* Ca4Bi2O (I4/mmm): DFT (PBEsol) (remark: without LO-TO splitting) highest zone-center phonon frequency 318 cm-1
* MoTe2, sheet, -1.6% uniaxial strain in its plane, at right angles to a shortest lattice vector: CHGNet 0.3.0+D3(BJ) (machine-learned potential) (remark: without LO-TO splitting) highest zone-center phonon frequency 246 cm-1
* MgCdZn2Se4 (Pm): DFT (PBEsol) (remark: without LO-TO splitting) highest zone-center phonon frequency 296 cm-1
* CsCl-type FeCo: DFT (PBE) (remark: without LO-TO splitting) highest zone-center phonon frequency 240 cm-1
* ScGa2Al3N6 (Cm): PET-MAD-S 1.6 (machine-learned potential) (remark: without LO-TO splitting) highest zone-center phonon frequency 805 cm-1
* orthorhombic silicon diselenide, ε$_{biax}$ = -1.5% in the (001) plane: CHGNet 0.3.0+D3(BJ) (machine-learned potential) (remark: without LO-TO splitting) highest zone-center phonon frequency 425 cm-1; vs expt.: unstrained SiSe2 (bulk chain structure of edge-sharing tetrahedra, Ibam): highest zone-centre phonon 515 cm⁻¹ (Raman)
* GeSnSi4N8 (P1): SevenNet-l3i5 (machine-learned potential) (remark: without LO-TO splitting) highest zone-center phonon frequency 951 cm-1
* TaNbS5 (Amm2): SevenNet-0 (machine-learned potential) (remark: doubtful: it relaxed to a cell whose proportions differ from the given one's by over 8%; without LO-TO splitting) highest zone-center phonon frequency 427 cm-1
* Ge2TeSe (Pmc21), +1.2% biaxial strain in the (001) plane: rVV10 (remark: without LO-TO splitting) highest zone-center phonon frequency 197 cm-1
* zinc-blende InP (F-43m), +2.4% biaxial strain in the (001) plane, other dimensions held: SevenNet-l3i5+D3(BJ) (machine-learned potential) (remark: without LO-TO splitting) highest zone-center phonon frequency 328 cm-1; vs expt.: unstrained InP (zincblende, F-43m): highest zone-centre phonon 308.2 cm⁻¹ (4.2 K, quoted from earlier work)
* L12 PdCu$_{3}$ (Pm$\bar{3}$m, no. 221): DFT (PBEsol) (remark: without LO-TO splitting) highest zone-center phonon frequency 250 cm-1
* carbon (C) (Ia$\bar{3}$, no. 206): r2SCAN meta-GGA (remark: without LO-TO splitting) highest zone-center phonon frequency 1360 cm-1; vs expt.: C (diamond, Fd-3m): highest zone-centre phonon 1332 cm⁻¹ (single crystal, T2g, Raman)